First-principles data

vdW-DF-C09 predicts that orthorhombic CuCoPtNi (space group Pmmm, no. 47) has a total magnetic moment per atom of 0.6 μ_B/atom.

TPSS predicts that rock-salt zirconium nitride (at 2 GPa) has a V/N of 12 Å^3/atom. Experimentally, ZrN (Fm-3m) at ambient pressure has a volume of 11.99 Å³/atom (diffraction).

PBE+D3(BJ) predicts that monoclinic Re₃SnS₆Se₂ (space group Pm, no. 6) has an avg. NN distance at the Re site (6 neighbors) of 2.440 Å.

r²SCAN predicts that trigonal Co₂Pd (space group P3̄m1, no. 164) has a V/N of 12 Å^3/atom.